DFT results

Task: estimate the GGA-PBE result for RuZr3N4 in P-6m2.
Answer: ΔH_f -0.94 eV atom⁻¹

Q: What does PET-OMat-S (machine-learned potential) give for Si2GeO6 in C222 (+1% uniaxial strain along [100])?
A: The E(ε) − E(0) is 0.572 meV atom⁻¹ and the uniaxial tensile stress (negative in compression) is 1.210 GPa.

Q: What does GGA-PBEsol give for delta-SnAu (at 2 GPa)?
A: The density of electronic states g(E) within roughly 0.2 eV on either side of the Fermi level is 0.314 states/eV per atom, the Fermi-surface average of v_F is 11.39 10⁵ m/s, the ħω_p (directional average) is 7.440 eV, the basal-plane Drude plasma energy ħω_p is 7.663 eV, the unscreened plasma frequency along c is 6.972 eV and the bulk resistivity × MFP, directional mean is 10.74 10⁻¹⁶ Ω m².

Task: estimate the HSE06@PBE result for MgCs2S2O6 in R-3m.
Answer: theoretical E_g 6.30 eV

Q: What does GGA-PBEsol give for a sheet of PtS2?
A: The average two-dimensional elastic modulus E_2D is 81.47 N/m.

Q: What does PBE+D3(BJ) give for CuSc2S3Se in P-6m2?
A: The ΔH_f is -1.32 eV atom⁻¹.

Q: What does MACE-MPA-0 (machine-learned potential) give for Rb4SeS4 in P-43m (+1.5% shear strain between [110] and [001])?
A: The E(ε) − E(0) is 0.140 meV atom⁻¹ and the shear stress σ_s is 0.082 GPa.

Task: estimate the GGA-PBE result for Ga3Sc2YN6 in Cm.
Answer: theoretical minimum direct band gap 1.566 eV

Task: estimate the GGA-PBE result for Al2CuAg in P2/m (-2.4% biaxial strain in the (001) plane).
Answer: lowest optical phonon frequency at Γ (imaginary shown as negative) 80.19 cm-1

Experimentally, AlN (P63mc) has a bulk modulus of 209.5 GPa (wurtzite, derived from measured elastic constants).
Q: What does GGA-PBE give for wurtzite aluminum nitride in P63mc?
A: The K_0 is 189 GPa.

Q: What does GGA-PBEsol give for rhombohedral antimony in R-3m (+6.75% shear strain between [0001] and [1-100])?
A: The lowest optical phonon frequency at Γ (imaginary shown as negative) is 61.85 cm-1.

Task: estimate the GGA-PBEsol result for Al2NP in R3m (+3% biaxial strain in the (0001) plane).
Answer: strain perpendicular to the (0001) plane -1.412 %

Q: What does GGA-PBEsol give for Cd3Mg3S5Se in P3m1?
A: The hole effective mass m_h* harmonically averaged over directions is 0.487 m_e.

Q: What does PET-OMAD-S+D3(BJ) (machine-learned potential) give for WMoS4 in Pm (+0.5% biaxial strain in the (001) plane)?
A: The mean atomic volume is 16.4 Å³/atom.

Experimentally, unstrained Cs3Sb (DO3, Fm-3m) has a band gap of 1.6 eV.
Task: estimate the GGA-PBE result for cubic cesium antimonide (+1.6% biaxial strain in the (110) plane).
Answer: theoretical E_g 0.52 eV

Task: estimate the LDA (VWN) result for cubic cesium lead fluoride in Pm-3m (-0.75% biaxial strain in the (001) plane).
Answer: theoretical E_g 2.46 eV

Q: What does AM05 give for InGa3PAs3 in Pm (-2.25% uniaxial strain along [010], other dimensions held)?
A: The theoretical minimum direct band gap is 0.154 eV.

Task: estimate the GGA-PBE result for Pt2Ge in Pnma.
Answer: crystal density 16.02 g cm⁻³, avg. NN distance r_NN 2.483 Å, unit-cell parameter a 6.762 Å, b 3.474 Å, c 8.166 Å and mean distance d_avg of the 13 nearest atoms from the Pt site 2.940 Å

Q: What does rev-vdW-DF2 give for SnOS in P3m1?
A: The theoretical E_g is 0.16 eV.

Experiment gives unstrained CoFe (Pm-3m) a volume of 11.66 Å³/atom (diffraction).
Task: estimate the PET-OMat-S (machine-learned potential) result for B2 CoFe in Pm-3m (+2% uniaxial strain along [111]).
Answer: mean atomic volume 11.6 Å³/atom

Q: What does PET-MAD-S 1.6 (machine-learned potential) give for LuGaAl2S6 in R3?
A: The lowest optical phonon frequency at Γ (imaginary shown as negative) is 91.22 cm-1.

Measurements on HfO2 (phase not stated) at ambient pressure find a smallest direct gap of 5.9 eV.
Task: estimate the HSE06@PBE result for HfO2 in P42/nmc (at 2.5 GPa).
Answer: theoretical minimum direct band gap 6.553 eV

Q: What does GGA-PBE give for Zr3HfSe8 in R-3m?
A: The ΔH_f is -1.07 eV atom⁻¹.

Experiment gives TaC (Fm-3m) a volume of 11.04 Å³/atom (diffraction).
Q: What does DFT-LDA give for cubic tantalum carbide?
A: The mean atomic volume is 10.7 Å³/atom.

Q: What does GGA-PBE give for ReSTe in P-6m2 (at 8 GPa)?
A: The net magnetization is 0.07 μ_B/atom.

Q: What does PET-MAD-S 1.6 (machine-learned potential) give for SrSbP in P4/nmm?
A: The mean atomic volume is 28.9 Å³/atom.

Task: estimate the MACE-MPA-0 (machine-learned potential) result for Zn4SSe2Te in Pmm2.
Answer: lowest optical phonon frequency at Γ (imaginary shown as negative) 45.15 cm-1

Task: estimate the MACE-MPA-0 (machine-learned potential) result for W5GeSi9 in Fmm2.
Answer: K_0 298 GPa

Q: What does DFT-LDA give for AlGaNi2 in P4/mmm (+1% biaxial strain in the (110) plane)?
A: The density of electronic states g(E) within roughly 0.2 eV on either side of the Fermi level is 0.404 states/eV per atom, the Fermi-surface average of v_F is 7.052 10⁵ m/s, the E(ε) − E(0) is 1.276 meV atom⁻¹ and the average in-plane stress (tensile positive) is 1.766 GPa.

In experiments on unstrained ZnS (phase not stated), the hole mass is 0.58 m_e.
Task: estimate the GGA-PBE result for 4H-zinc sulfide (+1.5% biaxial strain in the (0001) plane, other dimensions held).
Answer: hole effective mass m_h* harmonically averaged over directions 0.406 m_e, E(ε) − E(0) 4.563 meV atom⁻¹ and average in-plane stress (tensile positive) 2.384 GPa

Task: estimate the GGA-PBEsol result for MnSr2S4 in I4/mmm (+2.4% biaxial strain in the (001) plane) (remark: doubtful).
Answer: E(ε) − E(0) 7.929 meV atom⁻¹

Task: estimate the GGA-PBE result for Ga3In2As5 in R3m.
Answer: mean atomic volume 26.1 Å³/atom